tetragonal CsPb2Br5 (I4/mcm): theory against experiment

Lattice constant c: calculated: optB86b-vdW 14.91 Å; r2SCAN+D4 15.26 Å; DFT-PBEsol 15.25 Å; B3LYP 16.47 Å; PBE0 15.96 Å; DFT-r2SCAN 15.55 Å; DFT (LDA) 14.54 Å; HSEsol 15.39 Å; LAK 15.22 Å; DFT-PBE 16.06 Å; r2SCAN-L 15.4 Å; r2SCAN0 15.56 Å; BEEF-vdW 15.94 Å; DFT-HSE06 15.98 Å | lab: 15.179 Å (layered tetragonal, single crystal, 300 K, single-crystal XRD); 15.197 Å (powder XRD); 15.25 Å (body-centered tetragonal, 300 K)
Band gap: calculated: HSEsol 3.81 eV; PBE0 4.61 eV; LAK, on the r2SCAN+rVV10 structure 3.66 eV; DFT-PBEsol 3.00 eV; HISS 4.19 eV; DFT-PBE 3.08 eV; DFT (LDA) 2.86 eV; an optimally tuned hybrid with spin-orbit coupling, on the r2SCAN+rVV10 structure 4.14 eV; BEEF-vdW 3.10 eV; DFT-r2SCAN 3.46 eV; r2SCANh 4.01 eV; r2SCAN+D4 3.44 eV; DFT-HSE06 3.87 eV; revPBE+D3 3.12 eV | lab: 3.54 eV (optical gap, tetragonal layered, powder, solid-state electronic absorption); 3.8 eV (optical gap, powder, diffuse reflectance onset); 3.4 eV (optical gap, tetragonal layered, single crystal, UV-vis absorption)
Bulk modulus: calculated: DFT-r2SCAN 14.6 GPa; BEEF-vdW 11.8 GPa; r2SCAN+rVV10, Reuss's bound at 300 K 13 GPa; DFT-HSE06 11.5 GPa; HSE06+D3 18.8 GPa; DFT-PBEsol 15.5 GPa; revPBE 6.76 GPa; optB86b-vdW, Reuss's bound, as under hydrostatic pressure 16.7 GPa; r2SCANh 14.5 GPa; DFT (LDA) 21.7 GPa; optB88-vdW 18.7 GPa; B3LYP 8.56 GPa; BLYP, Reuss's bound, as under hydrostatic pressure 6.89 GPa; r2SCAN0 14.1 GPa | lab: 11.5 GPa (tetragonal layered, high-pressure diffraction)
Highest zone-center phonon (calculated without LO-TO splitting): calculated: r2SCAN+rVV10 147 cm⁻¹ | lab: 152 cm⁻¹ (body-centered tetragonal, single crystal, 80 K, polarized Raman)
Lattice constant a: calculated: LAK 8.712 Å; DFT-r2SCAN 8.529 Å; PBE+D3 8.476 Å; vdW-DF3-opt2 8.463 Å; DFT-PBEsol 8.377 Å; r2SCAN+D4 8.491 Å; BLYP 8.919 Å; BEEF-vdW 8.733 Å; AM05 8.46 Å; DFT (LDA) 8.26 Å; PBE0 8.545 Å; DFT-HSE06 8.553 Å; DFT-PBE 8.603 Å; revPBE+D3 8.495 Å | lab: 8.476 Å (powder XRD); 8.48 Å (body-centered tetragonal, 300 K)